Computed values

Task: estimate the PBE result for EuO in Fm-3m (remark: doubtful).
Answer: density of states within about 0.4 eV of the Fermi level 0.791 states/eV per atom and spin polarisation near the Fermi level 82.94 %

Task: estimate the SCAN result for FeAs2 in Pnnm.
Answer: calculated band gap 0.53 eV
Experimentally, it has a band gap of 0.2 eV (marcasite/loellingite type, 300 to 550 K, thermal gap, from slope Eg/2kT, resistivity vs temperature).

Task: estimate the r2SCAN result for Ag2Cr3SeS5Te in P3, #143 (remark: doubtful: it includes the strain energy of another functional's geometry).
Answer: energy of formation -0.41 eV per atom

Q: What does PBE give for Sc_i⁰ in ScAlN2 in P3m1, #156 (supercell of 36 atoms)?
A: The net spin moment of the cell is 1 μB and the largest spin moment on one atom is 0.159 μB.

Task: estimate the LDA result for the (110) surface of Li2AgSn in Fm-3m (8.9 Å film).
Answer: work function 3.78 eV

Task: estimate the PBE result for NbW2CN2 in P-6m2, #187 (remark: doubtful).
Answer: density of states within about 0.4 eV of the Fermi level 0.273 states/eV per atom

Task: estimate the rev-vdW-DF2 result for a sheet of alpha-GeSe in Pnma (2 layers).
Answer: calculated band gap 1.00 eV
In experiments on GeSe (Pnma), the band gap is 1.26 eV (nanostructure, 4 layers, diffuse reflectance).

Task: estimate the LDA result for the (110) surface of zinc-blende GaAs in F-43m (12.2 Å film).
Answer: ionization potential 5.12 eV
Measurements on it find an ionisation energy of 5.49 eV ((110) face, photothreshold).